Calculated properties

Within HSE, trigonal Tl4Ba3S5 (space group P-3m1, #164) is found to have a calculated minimum direct band gap of 1.63 eV. orthorhombic InO(OH) (indium oxyhydroxide) (space group Pmn21, #31) was studied in r²SCAN, where its atomic volume equals 10.0 Å3/atom. Measurements on it find a volume of 9.80 Å³/atom (diffraction). Within r2SCAN+rVV10, Cs2InNbS4 (space group I-42m) is found to have a calculated band gap Eg of 1.75 eV. PbNb2O6 (space group P-31m) was studied in r2SCAN+rVV10, where its atomic volume equals 14.3 Å3/atom. Measurements on PbNb2O6 (R3m) find a volume of 13.62 Å³/atom (diffraction). Within evGW0, GaSi2P (space group R3m) is found to have a calculated band gap Eg of 1.71 eV. rhombohedral TlBiTe2 (thallium bismuth telluride) (space group R-3m, #166) was studied in vdW-DF-cx, where its atomic volume equals 34.2 Å3/atom. Within r²SCAN, cubic Co2P (dicobalt phosphide) (space group Fm-3m, #225) is found to have a formation energy of -0.46 eV atom⁻¹. Experiment gives Co2P (rhomb, Pnma) a formation enthalpy of -187.4 kJ/mol (298 K). Within r2SCAN+rVV10, averaged at 300 K, Sr3Mn4Hg2P6 (space group C2/m) is found to have an average hole effective mass of 0.72 m_e. Within r²SCAN, Mg3Pb (space group Pm-3m) is found to have a D_calc of 5.04 g/cm3, an E_hull (compound itself excluded from the hull) of 36 meV/atom, a cohesion energy of 2.08 eV atom⁻¹ and a DOS at the Fermi level of 0.38 per eV per atom. Within r²SCAN, Ca2PtGe3 (space group P6/mmm) is found to have a formation energy of -0.82 eV atom⁻¹. cubic Nb6ReRh (space group Pm-3, #200) was studied in r²SCAN, where its magnetization M equals 0.00 μB per atom. monoclinic Tl4SrV2O8 (space group P21, #4) was studied in G0W0@r2SCAN (with r2SCAN's spin-orbit coupling added), where its calculated lowest direct G₀W₀ quasiparticle gap including SOC equals 3.95 eV and its calculated Eg,dir − Eg (G0W0+SOC) equals 0.11 eV. Within r²SCAN, MoTc2Ge (space group Fm-3m) is found to have a magnetization M of 0.00 μB per atom. orthorhombic CaThBe2Si2 (space group Pmma, #51) (no spin) was studied in r²SCAN, where its formation energy equals -0.51 eV atom⁻¹. trigonal Na2PdF6 (space group P321, #150) was studied in r2SCAN, of the electrons alone, at long wavelengths, where its RI equals 1.504 and its optical birefringence equals 0.033. monoclinic BiCuHgSe3 (space group Pc, #7) was studied in r2SCAN+rVV10, where its D_calc equals 7.87 g/cm3, its E_hull (compound itself excluded from the hull) equals 44 meV/atom and its cohesion energy equals 2.85 eV atom⁻¹. Within r²SCAN, ThNiSn (space group F-43m) is found to have a formation energy of -0.73 eV atom⁻¹. Within r²SCAN, tetragonal Cs2HgTe2 (space group I4/mmm, #139) is found to have a D_calc of 4.17 g/cm3 and a cohesion energy of 2.20 eV atom⁻¹. hexagonal Zr5ZnSb3 (space group P63/mcm, #193) was studied in r²SCAN, where its D_calc equals 7.80 g/cm3, its E_hull (compound itself excluded from the hull) equals -65 meV/atom, its cohesion energy equals 4.99 eV atom⁻¹ and its DOS at the Fermi level equals 0.42 per eV per atom. trigonal Ca3Hg4Po (space group P-3m1, #164) was studied in r²SCAN, where its D_calc equals 8.22 g/cm3, its E_hull (compound itself excluded from the hull) equals 49 meV/atom, its cohesion energy equals 2.04 eV atom⁻¹ and its DOS at the Fermi level equals 0.30 per eV per atom. cubic NiSb2 (nickel diantimonide) (space group Pa-3, #205) was studied in r²SCAN, where its D_calc equals 8.13 g/cm3, its E_hull (compound itself excluded from the hull) equals 41 meV/atom, its cohesion energy equals 3.40 eV atom⁻¹ and its DOS at the Fermi level equals 0.29 per eV per atom. Measurements on NiSb2 (marcasite, Pnnm) find a density of 8.01 g/cm³ (298 K). orthorhombic Na2BeSe2 (space group Ibam, #72) was studied in r2SCAN+rVV10 (remark: without LO-TO splitting), where its highest optical phonon frequency at Γ equals 506 cm^-1. Within a calculation of effective masses (r2SCAN on HSE06's structure, without spin-orbit coupling), orthorhombic LiGaO2 (lithium gallium oxide) (space group Pna21, #33) is found to have an effective hole mass mh* along the direction of smallest mass of 0.95 m_e, a largest principal effective mass of holes of 4.30 m_e, an energy separation between the highest and second-highest valence bands at the VBM k-point of 0.09 eV, a minimum interband spacing to the next-higher band over near-edge electron states of 3.14 eV and a minimum energy spacing between the highest and second-highest valence bands near the band edge of 0.01 eV. Within r2SCAN+U+rVV10, averaged at 300 K, Cs2MnVBr6 (space group Fm-3m) is found to have an average hole effective mass of 4.03 m_e.